At the r2SCAN+rVV10 level, La3NSe3 in C2/m (remark: has imaginary modes; without LO-TO splitting) shows a top zone-centre optical mode of 484 cm-1.
According to r²SCAN, orthorhombic CoPd2 in Immm, #71 (remark: without LO-TO splitting) has a top zone-centre optical mode of 219 cm-1.
At the r²SCAN level, monoclinic AuNa5O4 in C2/m, #12 (remark: without LO-TO splitting) shows a top zone-centre optical mode of 556 cm-1.
According to r²SCAN, monoclinic CuF6Zn2 in P21/c, #14 (remark: without LO-TO splitting) has a top zone-centre optical mode of 519 cm-1.
According to r²SCAN, BaCu2Ge3O9·H2O in Cmcm (remark: without LO-TO splitting) has a top zone-centre optical mode of 3410 cm-1.
At the r2SCAN+rVV10 level, tetragonal Mg2STe in I-42d, #122 (remark: without LO-TO splitting) shows a top zone-centre optical mode of 336 cm-1.
At the r2SCAN+rVV10 level, rhombohedral GeRhTe3 in R-3, #148 (remark: without LO-TO splitting) shows a top zone-centre optical mode of 286 cm-1.
According to r2SCAN+U, monoclinic CrLaO6Sb in Cc, #9 (remark: without LO-TO splitting) has a top zone-centre optical mode of 727 cm-1.
At the r2SCAN+U level, Pb4Fe3O8Cl in P4/mmm (remark: has imaginary modes; without LO-TO splitting) shows a top zone-centre optical mode of 688 cm-1.
At the r²SCAN level, tetragonal LaO4V in P4/nbm, #125 (remark: without LO-TO splitting) shows a top zone-centre optical mode of 823 cm-1. Experiment gives LaO4V (monoclinic monazite, P21/c) a highest zone-centre phonon of 874.1 cm⁻¹ (powder, 300 K, Raman spectroscopy).
According to r²SCAN, Cu2NiSiS4 in Fmm2 (remark: without LO-TO splitting) has a top zone-centre optical mode of 491 cm-1.
At the r2SCAN+rVV10 level, tetragonal Cd2HgMgS4 in I-42m, #121 (remark: without LO-TO splitting) shows a top zone-centre optical mode of 353 cm-1.